r2SCAN gives monoclinic C8H7AsO2 (P21) a mean electronic dielectric constant ε∞ of 3.070 and a static refractive index n(0) averaged over directions of 1.752.
PBEsol+DMFT gives tetragonal PdNiBaP4 (I-4m2) ([100] axis strained by -1.5%, remaining dimensions unchanged) a highest long-lived on-site d-electron moment in the paramagnetic (PM) phase of 0.061 μB, an instantaneous d-shell moment (maximum over sites) of 0.970 μB and a quasiparticle mass renormalisation of 1.085.
PBE gives Nb3Co4B5C2 (Cmcm) an average volume per atom of 9.3 Å3/atom.
PBEsol predicts that antifluorite Mg2Ge (Fm-3m) (on the lattice of Mg2Si) has an isotropic shear modulus μ (Hill approximation) of 44.75 GPa, a VRH-averaged elastic modulus E of 106.1 GPa, a C11 of 117.4 GPa, a C12 of 25.75 GPa, a C44 of 44.04 GPa and a Voigt-Reuss-Hill Poisson ratio ν_VRH of 0.186. Measurements on unstrained Mg2Ge (Fm-3m) find a shear modulus of 46.9 GPa (single crystal, isotropic average of measured single-crystal elastic constants), a C11 of 117.9 GPa (sound velocities), a C12 of 23 GPa (single crystal, 298 K, adiabatic) and a C44 of 46.5 GPa.
PBEsol predicts that orthorhombic Ru4OsCrHf6 (Immm) has a calculated density of 14.44 g/cm³, an average nearest-neighbor distance of 2.768 Å, an a of 4.535 Å, a unit-cell edge length b of 6.402 Å, a unit-cell edge length c of 13.61 Å and an average Hf-site bond length (14 nearest neighbors) of 2.960 Å.
r2SCAN predicts that cubic ZnMgC (F-43m) has an absorption edge at α = 10 μm⁻¹ of 2.547 eV, a reflectance at 589 nm of 28.68 %, a RI at 589 nm of 3.273, an Im(ñ) at 589 nm of 0.312, a RI at 193 nm of 2.252 and an Im(ñ) at 193 nm of 2.368.
r2SCAN predicts that orthorhombic In2Ir (Fddd) ([100] axis strained by -2.25%, remaining dimensions unchanged) has an average DOS within approximately ±0.4 eV of the Fermi level of 0.480 states/eV per atom, a strain energy of 6.366 meV atom⁻¹ and an applied uniaxial stress (σ > 0 for tension) of -4.628 GPa.
MACE-MPA-0 (machine-learned potential) predicts that trigonal SnCaTeO6 (P312) (remark: without LO-TO splitting) has a highest Γ-point phonon frequency of 641 cm-1.
PBEsol gives orthorhombic InV5C2 (Immm) (remark: without LO-TO splitting) a highest Γ-point phonon frequency of 646 cm-1.
r2SCAN predicts that Fe4Co2SiGe (P-4m2) has a net magnetization of 1.39 Bohr magnetons per atom.
MVS predicts that SrO2 (I4/mmm) (at 9 GPa) has a computed band gap of 3.32 eV.
LAK gives orthorhombic WNbTa2Se8 (Pmm2) (remark: doubtful: it includes the strain energy of another functional's geometry) a heat of formation of -0.75 eV/atom.